Calculated properties

compound & space group & experiment & theory & lattice thermal conductivity along a at 300 K by the Boltzmann equation in r2SCAN [W/(m K)] & lattice thermal conductivity along b at 300 K by the Boltzmann equation in r2SCAN [W/(m K)] & lattice thermal conductivity along c at 300 K by the Boltzmann equation in r2SCAN [W/(m K)] & free path beyond which half of the heat is carried at 300 K by the Boltzmann equation in r2SCAN [nm] & mean lattice thermal conductivity with one isotope of each element at 300 K by the Boltzmann equation in r2SCAN [W/(m K)] & share of the heat-carrying phonons' scattering that is by four-phonon collisions at 300 K by the Boltzmann equation in r2SCAN [%] \\
\hline
monoclinic Mg2ZnTe3 & Cc, monoclinic & - & r2SCAN+rVV10 & 10.43 & 9.45 & 10.33 & 253.8 & 10.26 & 17.9 \\
orthorhombic TiSn7O16 & Immm, orthorhombic & - & r²SCAN & 23.98 & 21.74 & 24.69 & 75.0 & 24.18 & 4.0 \\
Al2TeO6 & P42/mnm & - & r²SCAN & 31.00 & 31.00 & 35.65 & 96.7 & 33.73 & 1.8 \\
Be2SnSiP4 & I-4 & - & r²SCAN & 46.24 & 46.24 & 36.88 & 511.4 & 47.48 & 5.0 \\
Al2(CN2)3 & R-3c & - & r²SCAN & 12.31 & 12.31 & 18.45 & 26.8 & 14.37 & 16.1 \\
Nd2GeO5 & P21/c & - & r²SCAN & 1.37 & 1.47 & 1.65 & 5.1 & 1.51 & 21.1 \\
tetragonal Zn2ZrO4 & P4_322, tetragonal & - & r²SCAN & 3.40 & 3.40 & 3.91 & 68.1 & 3.59 & 15.2 \\
tetragonal Zn2SnS4 & I-42m, tetragonal & - & r²SCAN & 8.46 & 8.46 & 13.08 & 145.7 & 10.36 & 9.6 \\
orthorhombic LaZn3As3 & Pnma, orthorhombic & - & r2SCAN+rVV10 & 1.41 & 3.17 & 1.74 & 35.2 & 2.12 & 7.3 \\
hexagonal aluminum monoselenide & P6_3/mmc, hexagonal & - & r2SCAN+rVV10 & 33.66 & 33.66 & 1.83 & 96.8 & 26.16 & 10.6 \\
ScAl3N4 & Amm2 & - & r²SCAN & 117.52 & 71.95 & 70.25 & 88.2 & 86.63 & 2.0 \\
rhombohedral sodium indate & R-3m, rhombohedral & - & r²SCAN & 14.12 & 14.12 & 5.37 & 29.7 & 11.21 & 7.4 \\
chalcopyrite ZGP & - & thermal conductivity 35 W/(m K) (single crystal, in the basal plane), thermal conductivity 36 W/(m K) (along c, 300 K) & r2SCAN+rVV10 & 44.08 & 44.08 & 42.47 & 495.5 & 47.72 & 9.4 \\
PbLa2S4 & I-42d & - & r²SCAN & 0.83 & 0.83 & 0.78 & 4.2 & 0.81 & 21.0 \\
cubic PtIn6Ga2O8 & Fm-3m, cubic & - & r²SCAN & 11.53 & 11.53 & 11.53 & 120.2 & 11.56 & 6.0 \\
monoclinic Cu2SiTe3 & Cc, monoclinic & - & r²SCAN & 6.47 & 6.14 & 6.33 & 124.6 & 6.38 & 11.7 \\